DFT results

| Compound | Symmetry | System | Method | Remark | Result | experiment |
|---|---|---|---|---|---|---|
| Mg$_2$SiO$_4$ | Cmc2$_1$ | at p = 5 GPa | PBEsol | - | cell volume per atom 8.5 A^3/atom | Mg2SiO4 (Pnma) at ambient pressure: volume 10.37 Å³/atom (diffraction) |
| ordered Mg$_{0.5}$Zn$_{0.5}$O | R-3m | - | GLLB-SC | - | computed energy band gap 4.92 eV | Mg0.5Zn0.5O (alloy): band gap 4.5 eV (film) |
| Sc$_2$S$_3$ | P-3m1 | - | r²SCAN+D3(BJ) | - | unit cell dimension a 3.712 angstrom; cell parameter along the c axis 8.949 angstrom; mass per unit volume 2.893 g cm⁻³; average distance from each atom to its closest neighbor 2.517 angstrom; average nearest-neighbor distance around Sc (CN = 6) 2.597 angstrom | Sc2S3 (Fddd): density 2.917 g/cm³ (x-ray) |
| SrRaSTe | R3m | under uniaxial strain of +1% in the [0001] direction | HSE06 | - | computed energy band gap 2.48 eV | - |
| MgBaO$_2$ | P3$_1$21 | - | PBEsol+D3(BJ) | - | cell volume per atom 16.3 A^3/atom | - |
| InAgAuPd | I-4m2 | -3.6% equibiaxial strain in (100) | PBEsol | - | lowest optical-branch frequency at the BZ center (negative for an imaginary mode) 102.4 cm⁻¹ | - |
| PbRuTeO6 | P312 | - | HISS | - | computed energy band gap 2.90 eV | - |
| Ta$_2$Se | P4/nmm | under uniaxial strain of +0.8% in the [100] direction | r²SCAN+D3(BJ) | - | computed energy band gap 0.00 eV | unstrained Ta2Se (P4/nmm): band gap 0 eV (a metal, no gap) |
| Cd$_3$MgOTe$_3$ | Pm | - | PBEsol | - | enthalpy of formation -0.58 eV/atom | - |
| BeZnSi2SbP3 | P1 | - | HSE06 | - | harmonic mean of the directional hole effective masses 0.261 m_e; formation energy referenced to the I-4 phases of BeZnSi$_2$P$_4$ and BeZnSi$_2$Sb$_4$ 48.98 meV per atom | - |
| ordered AlP$_{0.5}$As$_{0.5}$ | Pmc2$_1$ | under uniaxial strain of +0.5% in the [100] direction | PET-OMat-S (machine-learned potential) | - | cell volume per atom 22.2 A^3/atom | - |
| C54 TiSi$_2$ | - | -1% equibiaxial strain in (010) | r²SCAN | - | cell volume per atom 13.7 A^3/atom | unstrained TiSi2 (Fddd): volume 14.14 Å³/atom (diffraction) |
| In$_3$Sc$_6$PN$_2$ | C2/m | - | PBEsol | - | density of states within about 0.4 eV of the Fermi energy 0.461 states/eV per atom; isotropic shear modulus μ (Hill approximation) 56.37 GPa; polycrystalline Young's modulus (Hill) 140.7 GPa; highest zone-center phonon frequency of the computed cell 455.6 cm⁻¹; formation energy referenced to the R-3m phases of Sc$_2$InN and Sc$_2$InP 29.05 meV per atom; isotropic Poisson ratio (VRH) 0.248 | - |
| InRbO$_2$ | R-3m | under uniaxial strain of -1.5% in the [0001] direction | BEEF-vdW | - | strain energy 1.761 meV per atom; longitudinal stress in uniaxial tension (+) or compression (−) -2.103 GPa | - |
| AgGa2Ge | P4/mmm | on the lattice of MgGa2Ge | OFR2 | doubtful: it relaxed to a cell whose proportions differ from the given one's by over 8% | density of states within about 0.2 eV of the Fermi energy 0.341 states/eV per atom; Fermi-surface average of v$_F$ 10.87 10⁵ m/s | - |
| PbHgCs$_2$Se$_4$ | I-4 | - | HSE06 | - | enthalpy of formation -0.72 eV/atom | - |